First-principles data

Within SCAN+rVV10, a (101)-cut slab of Mg2PdSn2 (roughly 9 angstroms thick, using the ordered phase's crystallographic axes) is found to have a DOS near EF (about ±0.2 eV) of 0.210 states/eV per atom.

Within PBEsol, V_Ba^{0} in Ba2AuInO4 (P4/mmm, No. 123) (32 atoms/cell) (remark: doubtful: the moment doesn't fit the electron count, so bands are partly filled on this k-mesh) is found to have a total spin moment per cell of 1.778 μ_B and a largest local spin magnetic moment μ_spin of 0.143 μ_B.

Within PBEsol, Al_Si (site 1 of 6) in PdNi2Si3 (P4mm, No. 99) (1-in-24 replacement) is found to have a substitutional energy of -0.61 eV.

L10 CoNi was studied in MS0, where its DOS near EF (about ±0.4 eV) equals 0.693 states/eV per atom, its spin polarisation in the vicinity of the Fermi level equals -60.34 % and its largest local spin magnetic moment μ_spin equals 1.901 μ_B. As measured, CoNi (alloy, Fm-3m) has an ordered moment of 1.8 μB (for Co, neutron diffuse scattering).

A neutral Zn-on-Sn antisite (4-fold site) in CaZn2Sn2 (P4/nmm) (30-atom cell, from the pure elements) was studied in LDA (remark: doubtful: it includes the strain energy of another functional's geometry), where its ΔEf equals 0.41 eV.

Ba2Mg2BiAsH2 (P21/m) was studied in PET-OMAD-S (machine-learned potential), where its Voigt–Reuss–Hill shear modulus equals 18.42 GPa, its VRH-averaged elastic modulus E equals 45.77 GPa, its max. Γ phonon freq. (computed cell) equals 815.4 cm^-1, its Poisson's ratio (Voigt–Reuss–Hill average) equals 0.243, its isotropic aggregate VP equals 3.194 km s⁻¹ and its transverse elastic wave velocity in the polycrystal equals 1.862 km s⁻¹.

Y2SSe2 (C2/m, No. 12) was studied in HSE06, where its calculated energy gap equals 2.23 eV.

Within r²SCAN, Sr_La^{0} in SrLaPSe (R3m, No. 160) (28-atom cell, μi = μi(pure element)) is found to have a ΔEf of 1.95 eV.

Within HSE06, CaZnSn(001) (Pnma, No. 62) (4.0 Å thick) is found to have an E_vac − E_VBM of 3.03 eV.

The (11-20) surface of Cd2SnS2Se (P3m1) (5.9 Å film) was studied in SOGGA (remark: doubtful), where its electron work function equals 4.45 eV.

Rh3Pt(0001) (P63/mmc, No. 194) (6.6 Å thick) was studied in WC, where its DOS near EF (about ±0.2 eV) equals 1.906 states/eV per atom.

CaRh2GaSi(100) (P4/nmm, No. 129) (6.2 Å thick) was studied in SOGGA, where its electron work function equals 4.14 eV.

Ga_Si in Ca3Pt4Si2 (C2/m, No. 12) (1-in-6 replacement) was studied in PBEsol, where its substitutional energy equals 0.40 eV.

Within PBEsol, Te substituting for Mg in bridgmanite (MgSiO3) (Pnma) (1 in 8) is found to have a substitutional energy of 9.78 eV.

Within r²SCAN, O_i^{0} in Sc2MnPd9 (P4/mmm, No. 123) (24 atoms/cell) is found to have a largest atomic shift in the host crystal of 0.134 angstrom.

Within PBEsol, Ga_Ge in ordered Mg2IrGe0.5Si0.5 (P-6m2, No. 187) (1-in-4 replacement) is found to have a substitutional energy of 0.21 eV.

MgPtAgGa(110) (F-43m, No. 216) (4.5 Å thick) was studied in HISS, where its electron work function equals 3.65 eV.

Sc2Pt2Ga(100) (Immm, No. 71) (6.3 Å thick) was studied in HSE06, where its electron work function equals 3.97 eV.

TiCu3Ag5 (Imm2) was studied in EAM (force field), where its Voigt–Reuss–Hill shear modulus equals 36.99 GPa, its VRH-averaged elastic modulus E equals 100.7 GPa, its max. Γ phonon freq. (computed cell) equals 238.2 cm^-1, its ΔE_mix vs. I4/mmm TiCu8 and I4/mmm TiAg8 equals 41.48 meV per atom, its Poisson's ratio (Voigt–Reuss–Hill average) equals 0.361 and its isotropic aggregate VP equals 4.317 km s⁻¹.

Within HISS+SOC, AgBiSF2 (Cmcm, No. 63) is found to have a calculated smallest valence-to-conduction band gap at the same k-point of 3.853 eV and a hole effective mass (harmonic mean over directions) of 1.516 mₑ.

La5Ga2 (Ibam) was studied in r²SCAN, where its volume per atom equals 30.4 Å³ per atom.

Within BEEF-vdW, Se_Cl (1-fold site) in tetrapotassium decachloro-μ-oxodiruthenate (K4Ru2OCl10) (I4/mmm, No. 139) (1-in-20 replacement) (remark: doubtful: it includes the strain energy of another functional's geometry) is found to have a substitutional energy of 2.11 eV.

A neutral Ir-on-Ge antisite in LaIrGe (P63/mmc) (24-atom cell, from the pure elements) was studied in PBEsol, where its ΔEf equals 1.15 eV.

TiTa6W (Pm-3) was studied in PBEsol, where its DOS near EF (about ±0.4 eV) equals 1.031 states/eV per atom.